DFT results

The (001) surface plane of cubic MoO2 [Fd-3m, #227] (t_film = 4.1 Å) was studied in GGA-PBEsol, where its WF equals 4.92 eV. Experimentally, MoO2 (monoclinic distorted rutile, P21/c) has a work function of 5.15 eV (VLEED).

Mg2Zn2SeTe3 [Pm] was studied in r2SCAN+D3(BJ) (remark: doubtful: it includes the strain energy of another functional's geometry), where its ΔEf equals -0.81 eV per atom.

A neutral vacant aluminum site (VAl) in rhombohedral ordered InAl0.5Ga0.5O3 [R3, #146] (vs. pure elements, 40 atoms/cell) was studied in GGA-PBEsol, where its energy of formation equals 12.22 eV.

Within BLYP, orthorhombic Si2C [C2221, #20] (remark: doubtful: it includes the strain energy of another functional's geometry) is found to have a ΔEf of 0.47 eV per atom.

Within GGA-PBEsol, monoclinic AgNaTiO3 [C2/c, #15] is found to have a hole effective mass mh* harmonically averaged over directions of 1.815 m_0.

Fe6Co5Ni [Pmmm] was studied in WC, where its average DOS within approximately ±0.4 eV of the Fermi level equals 0.973 states/eV per atom, its spin polarisation near the Fermi level equals -66.82 % and its maximum site-projected spin moment equals 2.723 μ_B.

Within GGA-PBE, a nanosheet of NiPSe2S (remark: not the ground state) is found to have a WF of 4.99 eV.

Within GGA-PBEsol, rock-salt LiCl [Fm-3m] is found to have a cell volume per atom of 16.2 Å^3/atom. When it is measured, the volume is 17.00 Å³/atom (diffraction).

Within PET-MAD-S 1.6+D3(BJ) (machine-learned potential), the (001) surface plane of gamma-LiAlO2 (t_film = 6.3 Å) is found to have a surface formation energy of 2.01 J/m2.

Within r²SCAN, a sheet of ZrSnTe10 (remark: doubtful: it includes the strain energy of another functional's geometry) is found to have a ΔE_mix vs. isostructural 2D ZrTe5 and 2D SnTe5 of 18.52 meV/atom.

Within GGA-PBE, trigonal In5GaP5Sb [P3m1, #156] is found to have a ΔEf of -0.19 eV per atom.

Within optB88-vdW, a nanosheet of monoclinic HfSn2S4Se2 [Cm, #8] (1 layer thick) (remark: doubtful) is found to have an electron affinity χ of 5.95 eV.

A neutral interstitial nitrogen atom (N_i) in fcc Cu (vs. pure elements, 27 atoms/cell) was studied in GGA-PBEsol, where its energy of formation equals 1.89 eV.

Within GGA-PBE, orthorhombic ordered Hf0.5Zr0.5Si [Pmc21, #26] (remark: doubtful: it includes the strain energy of another functional's geometry) is found to have a ΔEf of -0.90 eV per atom.

Within GGA-PBE, the (001) surface plane of monoclinic ordered Zr0.5Ti0.5O2 [P21, #4] (t_film = 15.4 Å) is found to have an average nearest-neighbor distance of 1.980 Å, a distance between the top and bottom atomic planes of the slab of 14.60 Å and a minimum atomic pair distance r_min of 1.852 Å.

A neutral vacant carbon site (VC) (site 4 of 4) in monoclinic ordered Ge1.25Si0.75C [Pm, #6] (24-atom host supercell) was studied in GGA-PBE, where its average DOS within approximately ±0.4 eV of the Fermi level equals 0.130 states/eV per atom.

Within GGA-PBE, rhombohedral ScZnInO4 [R3m, #160] is found to have a calculated band gap Eg of 1.89 eV.

Within vdW-DF, monoclinic Ge7C [Cm, #8] is found to have a ΔEf of 0.30 eV per atom.

Within WC, a neutral Al interstitial in InAl3C3 [P-6m2] (28-atom cell) is found to have an average DOS within approximately ±0.4 eV of the Fermi level of 0.148 states/eV per atom.

The (100) surface of Ga5As4Sb [Imm2] (4.1 Å film) was studied in GGA-PBE (remark: doubtful: it includes the strain energy of another functional's geometry), where its surface formation energy equals 0.41 J/m2.

Within GGA-PBE, NbSbO5 [Cc] is found to have a cell volume per atom of 12.2 Å^3/atom.

Within PBE+D3(BJ), a nanosheet of monoclinic ordered Sb2S0.5Se0.5Te2 [Pm, #6] (2-layer slab) is found to have an average nearest-neighbor distance of 2.901 Å, a thickness excluding van der Waals radii of 17.07 Å and an average spacing between neighboring layers of 9.771 Å.

Within BLYP, a neutral N vacancy (next to 1 Si) in Sn3Si3N8 [P-6] (28-atom cell, from the pure elements) (remark: doubtful: it includes the strain energy of another functional's geometry) is found to have an energy of formation of 0.84 eV.

Within r²SCAN, the (11-20) surface plane of WZ InAs (t_film = 8.6 Å) is found to have a surface formation energy of 0.50 J/m2. When InAs (F-43m) is measured, the surface energy is 0.43 J/m² (single crystal, (110) face, indentation).